Calculated properties

With r2SCAN, we obtain for orthorhombic W2Mn2FeB5 in Cmcm, #63 a mass per unit volume of 10.46 g/cm^3, an E_coh of 6.16 eV per atom and a density of states at the Fermi level of 0.427 per eV per atom. Calculations on tetragonal TiMnCoGe in P42/mmc, #131 with r2SCAN yield a volume per atom of 12.9 Å^3/atom. With r2SCAN, we obtain for tetragonal Ni4Be3H in I-4m2, #119 a formation energy of -0.34 eV per atom. With r2SCAN, we obtain for orthorhombic CaPtIn4 in Cmcm, #63 a net spin moment of 0.00 μB/atom. With r2SCAN, we obtain for orthorhombic Ag2Zr2F11 in Cmmm, #65 a max. atomic moment of 0.39 Bohr magnetons, a μ_0M_s of 0.00 T and a min(E_non-FM) − EFM of -9.2 meV per magnetic atom. Calculations on tetragonal La2CoO4 in I4/mmm, #139 with r2SCAN+U yield a formation energy of -3.03 eV per atom. Calculations on trigonal Li3NdSb2 in P-3m1, #164 with PBE (remark: 4f moments left out) yield a net spin moment of 0.00 μB/atom. With r2SCAN, we obtain for RhO(OH) in R3m a mass per unit volume of 6.08 g/cm^3, a formation energy ΔEcp relative to the most competing phases of 48 meV per atom and an E_coh of 4.34 eV per atom. With r2SCAN+rVV10, we obtain for trigonal Sb3C16F9 in P3, #143 a mass per unit volume of 3.23 g/cm^3, a formation energy ΔEcp relative to the most competing phases of 90 meV per atom and an E_coh of 5.98 eV per atom. Calculations on rhombohedral AgScSe2 in R-3m, #166 with HSE06 yield a calculated direct gap Eg^dir of 2.50 eV. With r2SCAN+rVV10, we obtain for monoclinic Ag2SnSe3 in Cc, #9 a volume per atom of 25.8 Å^3/atom. With r2SCAN, we obtain for rhombohedral NaTlCl2 in R-3m, #166 a mass per unit volume of 4.55 g/cm^3, a formation energy ΔEcp relative to the most competing phases of 21 meV per atom and an E_coh of 3.06 eV per atom. Calculations on orthorhombic Mn3Fe2B2 in Amm2, #38 with r2SCAN yield a volume per atom of 10.4 Å^3/atom. Calculations on rhombohedral Hf5SnC3S in R3m, #160 with r2SCAN yield a formation energy of -1.16 eV per atom. With r2SCAN, we obtain for hexagonal Zr4Al3 in P6/mmm, #191 a bulk modulus K of 112 GPa. Calculations on cubic Fr2CsYBr6 in Fm-3m, #225 with G0W0 with spin-orbit coupling yield a calculated band-gap energy of 6.61 eV. With PBEsol, we obtain for tetragonal Sc5As3P in P4/nmm, #129 an isochoric thermal pressure coefficient γV at 300 K calculated with PBEsol of 2.80 MPa/K. Experimentally, NiCr2S4 (monoclinic, C2/m) has an ordered moment of 2 μB (for Cr, neutron diffraction). With r2SCAN+rVV10, we obtain for tetragonal NiCr2S4 in I41/amd, #141 a max. atomic moment of 2.66 Bohr magnetons, a μ_0M_s of 0.40 T and an absolute DOS spin polarization at EF of 93 %. With HSE06, we obtain for monoclinic Cs2AsF5 in Cm, #8 a calculated band-gap energy of 6.15 eV. Calculations on hexagonal Th3IrPt2Al3 in P-62m, #189 with r2SCAN yield a calculated band-gap energy of 0.00 eV. With r2SCAN+U, we obtain for Ni3MnCl8 in R-3m (remark: the magnetic order is undecided) a net spin moment of 0.00 μB/atom. Calculations on Li3P7 in P212121 with r2SCANh yield a calculated direct gap Eg^dir of 2.75 eV, a mass per unit volume of 2.01 g/cm^3 and a formation energy ΔEcp relative to the most competing phases of 4 meV per atom. Calculations on rhombohedral Pr4CoIr3O14 in R-3m, #166 (nonmagnetic calculation) with r2SCAN+U yield a formation energy of -2.22 eV per atom. As measured, Zr0.5Ti0.5O2 (alloy, Pbcn) has a band gap of 3.65 eV (diffuse reflectance at room temperature). Calculations on monoclinic ordered Zr0.5Ti0.5O2 in P2/c, #13 with PBE yield a calculated band-gap energy of 3.06 eV.